Simulation summary

At the a calculation of Ce³⁺'s light (PBEsol ΔSCF and a learned potential's force constants) level, GdScO$_{3}$ (No. 62) shows a width per band of the emission doublet of trivalent cerium at 300 K of 323 meV.